First-principles data

Crystal; Space group; Case; experiment; Theory; Remark; Result
KRuF6; P312; -; -; SCAN; -; net magnetization 0.38 Bohr magnetons per atom
Li4BaSr3P4; C2/m; -; -; DFT (LDA); -; "longitudinal wave speed c_L in a polycrystal 5.379 km s⁻¹; transverse acoustic velocity v_T in polycrystalline form 3.309 km s⁻¹; Debye temperature from elastic constants 389.5 K"
wurtzite-stannite Cu2CdSiSe4; -; uniaxial ε_[010] = +3%, ε_⊥ = 0; -; M08-SO; -; calculated bandgap 3.64 eV
AgCu2AsTe4; I-42m; -; -; rev-vdW-DF2; -; cell volume per atom 29.5 Å3/atom
SrCd2O3; Immm; -; -; SevenNet-0 (machine-learned potential); without LO-TO splitting; highest Γ-point phonon frequency 502 cm-1
Ag2ZnSiO4; Pc; uniaxial strain ∥ [001]: -0.5%; unstrained Ag2ZnSiO4 (Pc): volume 12.98 Å³/atom (diffraction); DFT (PBEsol); -; cell volume per atom 12.8 Å3/atom
Sc6In2O; Fm-3m; -; -; DFT (r2SCAN); -; "Poisson's ratio (Hill) 0.276; longitudinal wave speed c_L in a polycrystal 5.417 km s⁻¹; transverse acoustic velocity v_T in polycrystalline form 3.014 km s⁻¹; Debye temperature from elastic constants 367.1 K"
Y2SiMoO8; I-4; +2.4% (001) biaxial strain; -; DFT (r2SCAN); -; lattice strain Δd/d_0 of the (001) planes -1.840 %
MgGeAsP; I212121; -; -; DFT (PBEsol); doubtful; "average ε_∞ 10.84; long-wavelength index of refraction (isotropic average) 3.292"
CaCoMnGe2; I-4m2; +0.5% biaxial strain in the (001) plane; -; DFT (r2SCAN); -; cell volume per atom 17.8 Å3/atom
Rb3CO3F; P6_3/m; -; -; DFT (r2SCAN); -; electron band mass 0.56 m0
Ge4SnC3; P3m1; -; -; MACE-MPA-0 (machine-learned potential); -; formation enthalpy 0.63 eV atom⁻¹
rutile SnO2; -; -; static permittivity 9 (ceramic); DFT (r2SCAN); -; static ε_r 11.1
AgSnSb; F-43m; -; -; DFT (LDA); -; "elastic stiffness constant C11 101.4 GPa; elastic stiffness constant C12 56.73 GPa; elastic stiffness constant C44 0.17 GPa"
TiHfB2; Amm2; -; -; SevenNet-l3i5 (machine-learned potential); -; K_0 197 GPa
Cs2LiOCl; P4/mmm; -; -; PET-MAD-S 1.6 (machine-learned potential); -; "G_H 12.97 GPa; Young's modulus (Voigt–Reuss–Hill average) 33.36 GPa; elastic stiffness constant C11 53.53 GPa; elastic stiffness constant C12 13.10 GPa; elastic stiffness constant C13 5.57 GPa; elastic stiffness constant C33 80.27 GPa"
ordered In0.6Ga0.4As; R3m; +3% (0001) biaxial strain; unstrained In0.6Ga0.4As (alloy, F-43m): highest zone-centre phonon 255 cm⁻¹ (far-infrared reflectivity); DFT (r2SCAN); without LO-TO splitting; highest Γ-point phonon frequency 256 cm-1
alpha′-CoFe; -; -1.2% (110) biaxial strain; unstrained CoFe (phase not stated): band gap 0 eV (metallic, no gap); r2SCAN-L; -; calculated bandgap 0.00 eV
HfNb2Au; P4/mmm; -; -; MS-B86bl; -; cell volume per atom 18.5 Å3/atom
V7W; I4/mmm; -; -; hybrid DFT (HSE06); -; electronic DOS in a window of about ±0.2 eV centered on the Fermi energy 1.161 states/eV per atom
ScMo5; C2/m; -0.75% (001) biaxial strain; -; HSEsol; -; "electronic DOS in a window of about ±0.2 eV centered on the Fermi energy 0.532 states/eV per atom; strain energy E_s 2.379 meV atom⁻¹; mean in-plane stress σ_∥ (positive = tensile) -3.342 GPa"
PtSnTe3S; P3m1; uniaxial strain ∥ [11-20]: +1%; -; r2SCAN+D3(BJ); -; cell volume per atom 26.2 Å3/atom
GeSbTe3; P21/m; at 2 GPa; -; rVV10; doubtful; electronic DOS in a window of about ±0.2 eV centered on the Fermi energy 0.608 states/eV per atom
Ba2Au2Sn; Immm; -1.5% (100) biaxial strain; -; DFT (PBEsol); -; cell volume per atom 28.6 Å3/atom